Within DFT-PBEsol, the (100) surface of B3Al2As5 (C2) (4.1 Å film) (remark: doubtful: it includes the strain energy of another functional's geometry) is found to have a surface formation energy of 1.10 J/m².
The (110) surface plane of chalcopyrite InCuSe₂ (I4̄2d, #122) (slab thickness = 6.2 Å) was studied in PBE+D4 (remark: doubtful: it includes the strain energy of another functional's geometry), where its surface formation energy equals 0.53 J/m².
Within MACE-MPA-0 (machine-learned potential), rock-salt ThN (Fm-3m) is found to have an atomic volume of 17.4 Å^3/atom. Experiment gives it a volume of 17.01 Å³/atom (diffraction).
Within DFT-PBE, a zinc-on-aluminum substitution (Zn_Al) in AlGaO₃ (R3̄, #148) (doped with 12.5% zinc) is found to have a unit-cell parameter a of 4.954 Å, a c lattice constant of 13.45 Å, a ⟨d⟩ from the doped site to its 6 NNs of 2.067 Å and a volumetric strain based on volume per atom of 1.376 %.